Computed values

DFT-HSE06 gives WNi3 (space group Pm-3n) an electronic density of states near the Fermi level (within about 0.2 eV) of 0.245 states/eV per atom, an isotropic shear modulus μ (Hill approximation) of 77.59 GPa, a Hill-averaged Young's modulus of 212.5 GPa, a C11 of 515.5 GPa, a C12 of 148.5 GPa and a C44 of 39.77 GPa.
PET-MAD-S 1.6 (machine-learned potential) gives Y3InS6 (space group No. 36) an average volume per atom of 23.6 Å^3/atom.
BLYP gives Zr2NiSbP (space group No. 194) an electronic density of states near the Fermi level (within about 0.2 eV) of 0.640 states/eV per atom.
PBEsol+SOC gives Ir8Ag (space group I4/mmm) a computed bandgap energy of 0.00 eV.
DFT-r2SCAN gives Bi3NbO7 (space group No. 20) (+0.8% biaxial strain in the (010) plane) an E_strain of 1.140 meV per atom and an average in-plane normal stress (+ tensile, − compressive) of 1.724 GPa.
DFT (LDA) gives delafossite ScCuO2 (space group No. 166) a computed bandgap energy of 2.24 eV. When it is measured, the optical gap is 3.88 eV (3-layer polytype, powder, UV-vis absorption spectra).
r2SCAN+D3(BJ) predicts that SBr3 (space group No. 8) has an E_f of -0.17 eV/atom.
SevenNet-l3i5 (machine-learned potential) gives Zr3AlO (space group No. 63) (+0.5% biaxial strain in the (001) plane) an E_strain of 0.617 meV per atom and an average in-plane normal stress (+ tensile, − compressive) of 1.112 GPa.
DFT-PBEsol gives KAgHgS2 (space group No. 12) (remark: without LO-TO splitting) an ω_max(Γ) of 282 1/cm.
GFN1-xTB (tight binding) predicts that Pb5CdSeTe5 (space group No. 156) has an isotropic shear modulus μ (Hill approximation) of 24.43 GPa, a Hill-averaged Young's modulus of 66.32 GPa, a C11 of 109.9 GPa, a C12 of 54.49 GPa, a C13 of 68.04 GPa and a C33 of 96.99 GPa.
v2-sregTM gives Ta4Fe3 (space group No. 191) an electronic density of states near the Fermi level (within about 0.2 eV) of 0.736 states/eV per atom, a spin polarization around the Fermi energy of 7.98 % and a maximum local spin moment of 1.646 Bohr magnetons.
vdW-DF2 gives KNp2Te6 (space group No. 71) (+2% biaxial strain in the (001) plane) an electronic density of states near the Fermi level (within about 0.2 eV) of 1.118 states/eV per atom and a spin polarization around the Fermi energy of 84.81 %.